Relaxed structures from a DFT study of Mn on In's site in ZnInGaO4 (R3m); ordered model

They can include metastable forms, forms that only their symmetry keeps from distorting, and reference structures, such as a clean host or a free molecule. Many lattices were held, and may come from another functional.

A supercell with the defect (9 Ga, 8 In, 1 Mn, 36 O and 9 Zn atoms, charge +1, net moment 3 μB), relaxed in r2SCAN:
63
Lattice="-4.9757 -8.6182 0 -9.9514 0 0 3.3171 -3.8303 -8.603" pbc="T T T"
O -1.679 -10.496 -8.088
O -0.009 -7.658 -8.055
O -4.955 -4.823 -8.088
O -1.662 -4.795 -8.055
O 1.638 -4.798 -8.067
O -8.297 -10.534 -8.045
O -4.952 -10.521 -8.041
O -3.334 -7.669 -7.998
O -6.612 -7.644 -8.041
O -6.63 -3.829 -6.239
Ga -11.614 -10.559 -6.1
Ga -8.302 -10.539 -6.067
Ga -4.964 -10.536 -6.063
O -6.635 -9.577 -6.068
Ga -9.959 -7.658 -6.079
Ga -6.63 -7.65 -6.063
O -1.66 -6.705 -6.085
Ga -8.27 -4.775 -6.095
Ga -5 -4.78 -6.1
Ga -1.66 -4.796 -6.079
O -9.977 -9.589 -6.046
O -3.293 -9.592 -6.007
Ga -3.316 -7.661 -6.048
O -8.294 -6.685 -6.044
O -4.977 -6.676 -6.005
O -3.34 -3.847 -6.047
O 0.015 -3.842 -6.044
O -9.952 -7.661 -4.119
O -3.317 -7.661 -4.103
O -6.639 -7.65 -4.086
O -1.659 -4.788 -4.119
O -8.102 -4.677 -4.088
O -5.171 -4.666 -4.08
O -6.628 -2.146 -4.081
O -3.33 -1.923 -4.092
O 0.007 -1.925 -4.087
In -13.253 -9.601 -3.066
In -9.967 -9.599 -3.068
In -11.607 -6.702 -3.052
In -8.286 -6.678 -3.069
In -4.99 -6.677 -3.065
In -9.927 -3.837 -3.069
Mn -6.631 -3.829 -3.056
In -3.344 -3.833 -3.067
In -6.634 -9.575 -3.013
O -6.641 -5.513 -2.051
O -8.097 -2.995 -2.052
O -11.606 -8.646 -2.018
O -8.31 -8.607 -1.99
O -4.961 -8.61 -1.987
O -9.926 -5.73 -2
O -3.339 -5.728 -2.017
O -5.172 -2.987 -2.037
O -1.658 -2.893 -1.99
Zn -6.637 -5.705 -0.053
Zn -8.26 -2.894 -0.055
Zn -11.608 -8.623 -0.032
Zn -8.297 -8.613 -0.017
Zn -4.975 -8.617 -0.007
Zn -9.942 -5.738 -0.003
Zn -3.322 -5.739 -0.032
Zn -5.011 -2.892 -0.021
Zn -1.657 -2.876 -0.017

A supercell with the defect (25 Ga, 24 In, 1 Mn, 100 O and 25 Zn atoms, charge +1, net moment 3 μB), relaxed in r2SCAN:
175
Lattice="-8.2929 -4.7879 8.603 0 9.5758 8.603 -8.2929 4.7879 -8.603" pbc="T T T"
O -8.293 4.788 -6.219
Ga -9.924 3.846 -6.098
Ga -6.661 3.846 -6.098
Ga -8.293 6.672 -6.098
O -9.751 3.946 -4.078
O -6.834 3.946 -4.078
O -8.293 6.471 -4.078
In -13.264 1.918 -3.065
In -3.321 1.918 -3.065
In -9.935 1.951 -3.062
In -6.65 1.951 -3.062
In -11.571 4.784 -3.062
In -5.014 4.784 -3.062
In -9.929 7.629 -3.062
In -6.657 7.629 -3.062
In -8.293 10.529 -3.065
Mn -8.293 4.788 -3.047
O -11.58 2.89 -2.005
O -5.006 2.89 -2.005
O -8.293 3.111 -2.04
O -9.746 5.626 -2.04
O -6.84 5.626 -2.04
O -8.293 8.583 -2.005
Zn -9.952 0.008 -0.003
Zn -6.633 0.008 -0.003
Zn -11.61 2.873 -0.014
Zn -8.293 2.911 -0.03
Zn -4.975 2.873 -0.014
Zn -13.262 5.741 -0.003
Zn -9.918 5.727 -0.03
Zn -6.667 5.727 -0.03
Zn -3.323 5.741 -0.003
Zn -11.602 8.615 -0.003
Zn -8.293 8.619 -0.014
Zn -4.983 8.615 -0.003
O -9.936 1.937 0.541
O -6.65 1.937 0.541
O -11.584 4.791 0.541
O -5.002 4.791 0.541
O -9.94 7.636 0.541
O -6.645 7.636 0.541
O -13.274 1.912 0.566
O -3.312 1.912 0.566
O -8.293 4.788 0.594
O -8.293 10.54 0.566
Ga -11.619 -0.955 2.526
Ga -8.293 -0.952 2.527
Ga -4.966 -0.955 2.526
O -9.96 0.007 2.507
O -6.625 0.007 2.507
Ga -13.282 1.907 2.536
Ga -9.952 1.92 2.53
Ga -6.634 1.92 2.53
Ga -3.303 1.907 2.536
O -11.623 2.865 2.513
O -8.293 2.87 2.535
O -4.962 2.865 2.513
Ga -14.93 4.779 2.527
Ga -11.606 4.785 2.53
Ga -4.979 4.785 2.53
Ga -1.655 4.779 2.527
O -13.267 5.735 2.507
O -9.954 5.747 2.535
O -6.631 5.747 2.535
O -3.319 5.735 2.507
Ga -13.263 7.658 2.527
Ga -9.947 7.659 2.53
Ga -6.638 7.659 2.53
Ga -3.322 7.658 2.527
O -11.599 8.622 2.507
O -8.293 8.634 2.513
O -4.986 8.622 2.507
Ga -11.603 10.541 2.526
Ga -8.293 10.55 2.536
Ga -4.982 10.541 2.526
O -13.301 -0.013 2.567
O -3.284 -0.013 2.567
O -14.955 2.851 2.567
O -1.631 2.851 2.567
Ga -8.293 4.788 2.556
O -9.946 11.526 2.567
O -6.64 11.526 2.567
O -11.635 -0.952 4.48
O -4.95 -0.952 4.48
O -8.293 -0.949 4.479
O -13.29 1.902 4.506
O -9.964 1.915 4.492
O -6.622 1.915 4.492
O -3.295 1.902 4.506
O -14.935 4.763 4.48
O -11.616 4.777 4.492
O -8.293 4.788 4.502
O -4.969 4.777 4.492
O -1.65 4.763 4.48
O -13.261 7.656 4.479
O -9.945 7.671 4.492
O -6.64 7.671 4.492
O -3.325 7.656 4.479
O -11.593 10.553 4.48
O -8.293 10.559 4.506
O -4.993 10.553 4.48
In -8.293 -2.871 5.541
In -14.925 8.617 5.541
In -1.66 8.617 5.541
In -9.962 0.003 5.555
In -6.623 0.003 5.555
In -11.615 2.87 5.576
In -8.293 2.869 5.566
In -4.97 2.87 5.576
In -13.271 5.735 5.555
In -9.954 5.747 5.566
In -6.631 5.747 5.566
In -3.314 5.735 5.555
In -11.602 8.626 5.555
In -8.293 8.625 5.576
In -4.984 8.626 5.555
O -9.962 -1.915 6.603
O -6.624 -1.915 6.603
O -11.652 0.944 6.623
O -8.293 0.949 6.623
O -4.934 0.944 6.623
O -13.301 3.801 6.623
O -9.956 3.827 6.627
O -6.629 3.827 6.627
O -3.284 3.801 6.623
O -14.932 6.694 6.603
O -11.618 6.708 6.623
O -8.293 6.709 6.627
O -4.968 6.708 6.623
O -1.654 6.694 6.603
O -13.263 9.585 6.603
O -9.942 9.619 6.623
O -6.643 9.619 6.623
O -3.323 9.585 6.603
Zn -9.952 -1.918 8.569
Zn -6.634 -1.918 8.569
Zn -8.293 0.948 8.598
Zn -9.953 3.829 8.601
Zn -6.632 3.83 8.601
Zn -14.93 6.704 8.569
Zn -11.618 6.708 8.598
Zn -8.293 6.705 8.601
Zn -4.967 6.708 8.598
Zn -1.655 6.704 8.569
Zn -13.271 9.578 8.569
Zn -3.314 9.578 8.569
O -8.293 -2.856 9.135
O -14.912 8.61 9.135
O -1.673 8.61 9.135
O -9.958 -0.018 9.164
O -6.627 -0.018 9.164
O -11.617 2.869 9.16
O -8.293 2.865 9.156
O -4.968 2.869 9.16
O -13.288 5.748 9.164
O -9.958 5.75 9.156
O -6.627 5.75 9.156
O -3.298 5.748 9.164
O -11.622 8.634 9.164
O -8.293 8.627 9.16
O -4.963 8.634 9.164
O -8.293 0.951 11.111
Ga -8.293 2.872 11.124
O -9.955 3.829 11.11
O -6.631 3.829 11.11
Ga -9.952 5.746 11.124
Ga -6.633 5.746 11.124
O -11.615 6.706 11.111
O -8.293 6.707 11.11
O -4.97 6.706 11.111
O -8.293 2.869 13.076
O -9.954 5.747 13.076
O -6.631 5.747 13.076
O -8.293 4.788 15.208
Zn -8.293 4.788 17.181

A supercell with the defect (9 Ga, 8 In, 1 Mn, 36 O and 9 Zn atoms, charge +1, net moment 3 μB), relaxed in HSE06:
63
Lattice="-4.9688 -8.6062 0 -9.9376 0 0 3.3125 -3.825 -8.6122" pbc="T T T"
O -1.674 -10.485 -8.092
O -0.007 -7.648 -8.055
O -4.949 -4.812 -8.092
O -1.658 -4.787 -8.055
O 1.64 -4.79 -8.07
O -8.284 -10.519 -8.046
O -4.947 -10.506 -8.042
O -3.327 -7.657 -7.998
O -6.604 -7.636 -8.042
O -6.619 -3.822 -6.229
Ga -11.597 -10.544 -6.109
Ga -8.29 -10.524 -6.071
Ga -4.956 -10.522 -6.067
O -6.625 -9.563 -6.065
Ga -9.944 -7.647 -6.083
Ga -6.621 -7.638 -6.067
Ga -3.311 -7.649 -6.053
O -1.656 -6.694 -6.085
Ga -8.257 -4.768 -6.104
Ga -4.992 -4.772 -6.109
Ga -1.657 -4.789 -6.083
O -9.963 -9.576 -6.048
O -3.287 -9.58 -6.013
O -8.282 -6.674 -6.046
O -4.971 -6.664 -6.012
O -3.337 -3.841 -6.048
O 0.018 -3.837 -6.046
O -9.936 -7.65 -4.123
O -3.312 -7.65 -4.109
O -6.628 -7.636 -4.088
O -1.656 -4.78 -4.123
O -8.09 -4.67 -4.086
O -5.161 -4.661 -4.078
O -6.618 -2.141 -4.078
O -3.326 -1.921 -4.094
O 0.01 -1.922 -4.089
In -13.234 -9.586 -3.075
In -9.951 -9.584 -3.077
In -11.589 -6.692 -3.067
In -8.273 -6.669 -3.078
In -4.981 -6.668 -3.075
In -9.912 -3.831 -3.079
Mn -6.621 -3.823 -3.064
In -3.337 -3.827 -3.077
In -6.624 -9.562 -3.026
O -6.63 -5.508 -2.065
O -8.086 -2.989 -2.066
O -5.161 -2.981 -2.052
O -11.588 -8.631 -2.034
O -8.296 -8.596 -2.005
O -4.953 -8.597 -2.005
O -9.911 -5.722 -2.019
O -3.331 -5.721 -2.034
O -1.654 -2.887 -2.005
Zn -6.628 -5.697 -0.054
Zn -8.248 -2.89 -0.055
Zn -11.591 -8.61 -0.039
Zn -8.284 -8.6 -0.024
Zn -4.967 -8.604 -0.018
Zn -9.929 -5.731 -0.012
Zn -3.315 -5.731 -0.039
Zn -5.002 -2.887 -0.023
Zn -1.653 -2.872 -0.024

A supercell with the defect (9 Ga, 8 In, 1 Mn, 36 O and 9 Zn atoms, charge +1, net moment 3 μB), relaxed in PBEsol:
63
Lattice="-4.9748 -8.6167 0 -9.9497 0 0 3.3166 -3.8296 -8.5971" pbc="T T T"
O -1.679 -10.492 -8.087
O -0.008 -7.656 -8.054
O -4.952 -4.823 -8.087
O -1.66 -4.794 -8.054
O 1.638 -4.797 -8.065
O -8.295 -10.532 -8.044
O -4.949 -10.519 -8.04
O -3.333 -7.667 -7.995
O -6.61 -7.641 -8.04
O -6.626 -3.827 -6.246
Ga -11.611 -10.557 -6.097
Ga -8.3 -10.537 -6.065
Ga -4.961 -10.534 -6.06
O -6.632 -9.574 -6.068
Ga -9.957 -7.656 -6.077
Ga -6.627 -7.647 -6.06
O -1.659 -6.703 -6.086
Ga -8.267 -4.774 -6.092
Ga -4.997 -4.779 -6.097
Ga -1.658 -4.796 -6.077
O -9.975 -9.587 -6.042
O -3.291 -9.591 -5.999
Ga -3.315 -7.659 -6.045
O -8.292 -6.684 -6.039
O -4.976 -6.673 -5.997
O -3.339 -3.846 -6.042
O 0.016 -3.841 -6.039
O -9.949 -7.659 -4.116
O -3.315 -7.659 -4.1
O -6.637 -7.649 -4.081
O -1.658 -4.787 -4.116
O -8.093 -4.671 -4.083
O -5.176 -4.66 -4.075
O -6.625 -2.154 -4.075
O -3.327 -1.921 -4.088
O 0.007 -1.923 -4.082
In -13.249 -9.6 -3.065
In -9.965 -9.598 -3.067
In -11.604 -6.7 -3.051
In -8.283 -6.674 -3.069
In -4.988 -6.674 -3.066
In -9.922 -3.837 -3.07
Mn -6.629 -3.827 -3.051
In -3.344 -3.832 -3.067
In -6.632 -9.573 -3.006
O -6.64 -5.503 -2.053
O -8.087 -3 -2.054
O -11.603 -8.644 -2.017
O -8.309 -8.604 -1.99
O -4.957 -8.606 -1.987
O -9.923 -5.729 -1.999
O -3.337 -5.727 -2.016
O -5.176 -2.99 -2.038
O -1.656 -2.894 -1.99
Zn -6.635 -5.702 -0.06
Zn -8.257 -2.893 -0.061
Zn -11.605 -8.621 -0.033
Zn -8.294 -8.61 -0.02
Zn -4.973 -8.614 -0.009
Zn -9.939 -5.736 -0.004
Zn -3.321 -5.738 -0.033
Zn -5.01 -2.891 -0.026
Zn -1.655 -2.875 -0.019
